First-principles data

## Pb<sub>5</sub>SnS<sub>4</sub>Se<sub>2</sub> [P-3m1]
r²SCAN results
remark: without LO-TO splitting
top optical phonon: 228 cm-1

## AlBN2 [Pm], at 5 GPa
HSE06 results
computed smallest direct gap: 4.624 eV

## ordered Sn<sub>0.25</sub>Si<sub>0.75</sub> [Imm2], uniaxial strain ε = -0.8% along [001]
PBEsol results
remark: without LO-TO splitting
top optical phonon: 463 cm-1

## molybdenum ditelluride [P6<sub>3</sub>mc]
r2SCAN+rVV10 results
volume: 26.1 Å³/atom
experimental value: MoTe2 (P63/mmc): volume = 24.96 Å³/atom (diffraction)

## Ag2CuPS4 [I-4]
HSE12 results
volume: 20.2 Å³/atom

## TaZrC<sub>2</sub> [R3m]
HSE06 results
volume: 12.1 Å³/atom

## cesium lead trichloride [Pm-3m], fixed CsYbCl<sub>3</sub> cell
PBEsol results
remark: doubtful
lowest optical phonon at the zone centre (negative if imaginary): -42.99 cm⁻¹

## InSbS<sub>4</sub> [P2/m], uniaxial strain ε = -1.5% along [010]
rVV10 results
volume: 23.3 Å³/atom

## Ti2HfRh3 [P4/mmm], on the lattice of Ti2NbRh3
LDA results
density of states within about 0.2 eV of the Fermi level: 0.973 states/eV per atom

## Si<sub>2</sub>CSn [Fmm2], +3.6% (001) biaxial strain
r²SCAN results
energy relative to the unstrained cell: 30.15 meV/atom
mean in-plane stress, positive in tension: 6.866 GPa

## YLa [P-3m1]
PBEsol results
energy of formation: 0.03 eV/atom

## ordered Cs<sub>0.5</sub>Rb<sub>0.5</sub>LiSe [P4mm]
PBE0 results
computed band gap: 3.89 eV

## TiNb<sub>2</sub>B<sub>4</sub> [Immm]
r²SCAN results
density of states within about 0.2 eV of the Fermi level: 0.182 states/eV per atom

## HfCu3S4 [P-43m], on the lattice of HfAg3S4
HSE06 results
density of states within about 0.2 eV of the Fermi level: 0.751 states/eV per atom

## Sc<sub>2</sub>Zr<sub>2</sub>Ag [I4/mmm]
PBEsol results
bulk modulus: 85 GPa

## Cu<sub>2</sub>NbAs<sub>2</sub> [P-3m1]
HSE06 results
density of states within about 0.2 eV of the Fermi level: 0.525 states/eV per atom
shear modulus (Hill average): 42.73 GPa
Young's modulus (Hill average): 115.4 GPa
elastic constant C11: 190.3 GPa
elastic constant C12: 90.00 GPa
elastic constant C13: 104.3 GPa

## KInSe2 [P-3m1]
PBEsol results
elastic Debye temperature: 232.4 K

## Cs<sub>4</sub>KCuO<sub>2</sub>Te [P4/mmm]
r2SCAN+D4 results
remark: doubtful
mean electronic relative permittivity: 3.445
long-wavelength refractive index (mean over directions): 1.856

## ordered In<sub>0.2</sub>Ga<sub>0.8</sub>N [R3m]
HSE06 results
remark: without LO-TO splitting
top optical phonon: 747 cm-1

## ordered GeS0.5Se0.5Te [C2, No. 5], same cell size and shape as Sn2SSeTe2
B1WC results
computed smallest direct gap: 1.199 eV

## TaAg<sub>2</sub> [Cmcm]
PBEsol results
bulk modulus: 162 GPa

## ScInO<sub>3</sub> [P6<sub>3</sub>/mmc]
B1WC results
computed smallest direct gap: 3.730 eV

## HfTi<sub>2</sub>VN<sub>4</sub> [P3m1]
PBEsol results
lowest optical phonon at the zone centre (negative if imaginary): 112.2 cm⁻¹
resistivity from phonons at 300 K (in the basal plane): 89.45 μΩ cm
resistivity from phonons at 300 K (along c): 34.00 μΩ cm
electron-phonon coupling constant λ: 0.676
electrons' mean free path at 300 K: 2.554 nm

## SnSi<sub>5</sub>C<sub>6</sub> [P3m1]
r²SCAN results
mean electron mass: 0.46 m_e